Computed values

* La3Mg3Pd2In in P-62m: r2SCAN meta-GGA resistivity times mean free path along worst axis 36.9 ×10⁻¹⁶ Ω m²
* RaEuZr₂O₆ in No. 123: r2SCAN meta-GGA volume 14.7 Å³/atom
* HfNiRuAl in F-43m: r2SCAN meta-GGA states at the Fermi level per eV per atom of its element (Hf 5d) 0.44, states at the Fermi level per eV per atom of its element (Ni 3d) 0.82, states at the Fermi level per eV per atom of its element (Ru 4d) 0.54, states at the Fermi level per eV per atom of its element (Al 3p) 0.29
* zinc gallium telluride (ZnGa₂Te₄) in No. 121: r²SCAN+rVV10 theoretical least direct gap slope with log volume -1.32 eV, hydrostatic bulk modulus 38.8 GPa [expt.: ZnGa2Te4 (alloy, I-42m): bulk modulus = 39.8 GPa (295 K, diamond-anvil X-ray diffraction to 12.1 GPa)]